Task: estimate the r2SCAN meta-GGA result for Ir4Ni2AlIn5 in I4/mmm.
Answer: formation energy per atom -0.24 eV per atom

Q: What does DFT-LDA give for Ti2Ru3AgAl2 in P4/mmm?
A: The formation energy per atom is -0.63 eV per atom.

Q: What does HSE12 give for Ta3NbCo4Ge4 in P-43m?
A: The lowest q = 0 optical phonon frequency ν_opt (minus sign if imaginary) is 120.4 cm^-1.

Q: What does HSE06 hybrid DFT give for ZnPdAu6 in I4/mmm (remark: doubtful)?
A: The DOS within ~0.2 eV of EF is 0.278 states/eV per atom.

Q: What does DFT (PBEsol) give for Sc2InAl2N5 in R-3m?
A: The εs is 33.1.

Task: estimate the DFT (PBEsol) result for PbSn2ZnS4 in Cm (biaxial ε∥ = -3%, (100) plane).
Answer: mean atomic volume 23.4 Å³/atom

Task: estimate the r2SCAN meta-GGA result for Sc4In3N7 in R3m.
Answer: hole effective mass mh* harmonically averaged over directions 0.432 mₑ

Q: What does DFT (PBEsol) give for Mg3HgO4 in Imm2?
A: The lowest q = 0 optical phonon frequency ν_opt (minus sign if imaginary) is 55.74 cm^-1.

Q: What does DFT (PBEsol) give for stannite copper cadmium tin selenide (-3.6% biaxial strain parallel to (100), zero out-of-plane strain)?
A: The strain energy per atom is 28.34 meV/atom and the average in-plane normal stress (+ tensile, − compressive) is -5.701 GPa.

Task: estimate the DFT-LDA result for Y2AlInBr8 in P-1.
Answer: calculated Eg^dir 0.958 eV

Q: What does HSE06 hybrid DFT give for GeSi3 in P3m1 (biaxial ε∥ = -2.4%, (0001) plane)?
A: The calculated bandgap energy is 0.87 eV.

Q: What does DFT-LDA give for iron disilicide (FeSi2) in P4/mmm (biaxial ε∥ = -0.8%, (001) plane)?
A: The mean atomic volume is 11.9 Å³/atom.
In the lab, unstrained FeSi2 (P4/mmm) shows a volume of 12.88 Å³/atom (diffraction).

Q: What does rVV10 give for Ge4As3PSe4 in P1?
A: The mean atomic volume is 25.5 Å³/atom.

Q: What does r2SCAN meta-GGA give for Ti2Te in P6_3/mmc?
A: The DOS within ~0.2 eV of EF is 0.713 states/eV per atom.

Q: What does DFT (PBEsol) give for Ca4MgSe5 in R-3m?
A: The mean atomic volume is 24.2 Å³/atom.

Task: estimate the HSE06 hybrid DFT result for RuRh in I4_1/amd (remark: doubtful: it includes the strain energy of another functional's geometry).
Answer: formation energy per atom 0.08 eV per atom

Q: What does OFR2 give for CaPb2WO6 in C2/m?
A: The mean atomic volume is 14.1 Å³/atom.

Q: What does Stillinger-Weber (force field) give for Hg7S6Se in R3m?
A: The mean atomic volume is 25.5 Å³/atom.

Task: estimate the r2SCAN meta-GGA result for AlAu3 in Pm-3m.
Answer: lowest q = 0 optical phonon frequency ν_opt (minus sign if imaginary) 38.72 cm^-1

Task: estimate the PET-OMat-S (machine-learned potential) result for La3AuGa2 in P4/mmm.
Answer: elastic modulus C44 27.23 GPa, isotropic Poisson ratio (VRH) 0.321, aggregate compressional wave velocity VP 3.277 km s⁻¹, vt (polycrystal) 1.683 km s⁻¹ and Debye temperature from elastic constants 187.2 K

Q: What does PBEsol on HSE06 bands + SOC give for InGaAl2N4 in I-4?
A: The mobility of holes parallel to the basal plane at T = 300 K is 25.50 cm² V⁻¹ s⁻¹, the hole mobility parallel to c at T = 300 K is 25.16 cm² V⁻¹ s⁻¹, the mean μp within the strained plane at T = 300 K is 25.50 cm² V⁻¹ s⁻¹ and the component of the hole mobility tensor normal to the strained plane at 300 K is 25.16 cm² V⁻¹ s⁻¹.

Task: estimate the HISS result for YInSbAsO8 in I-4m2.
Answer: calculated bandgap energy 4.49 eV

Q: What does HSE06 hybrid DFT give for SnGeSi6 in Pm?
A: The calculated bandgap energy is 0.45 eV.

Task: estimate the PET-OMat-S (machine-learned potential) result for Rb2Ag2ThS4 in C2/m.
Answer: compression modulus 33 GPa

Task: estimate the r2SCAN meta-GGA result for Bi2ZrO5 in Cmc2_1.
Answer: formation energy per atom -2.09 eV per atom

Task: estimate the DFT (PBEsol) result for BeH2 in I-42d (-3.6% uniaxial strain along [100], other dimensions held).
Answer: strain energy per atom 2.482 meV/atom and uniaxial stress (tension positive) -2.535 GPa

Q: What does r2SCAN meta-GGA give for Cu2In in Cmcm (at 4 GPa)?
A: The mean atomic volume is 14.4 Å³/atom.

Q: What does DFT (PBEsol) give for Ag2CuTaTe4 in P-42m?
A: The hole effective mass mh* harmonically averaged over directions is 0.499 mₑ, the Hill shear modulus is 14.40 GPa, the VRH-averaged elastic modulus E is 36.49 GPa, the elastic modulus C11 is 49.70 GPa and the elastic modulus C12 is 12.68 GPa.

Q: What does r2SCAN meta-GGA give for GaAl2B2N5 in R3m (biaxial ε∥ = -2.25%, (0001) plane)?
A: The strain energy per atom is 16.73 meV/atom and the average in-plane normal stress (+ tensile, − compressive) is -13.55 GPa.

Q: What does DFT-LDA give for ZrSn3Te8 in R-3m (remark: without LO-TO splitting)?
A: The top zone-centre optical mode is 192 cm^-1.

Q: What does DFT (PBEsol) give for SrZrNi2 in P4/mmm?
A: The compression modulus is 75 GPa.

Q: What does DFT-LDA give for HfSe2I2 in C2/m?
A: The hole effective mass mh* harmonically averaged over directions is 1.771 mₑ.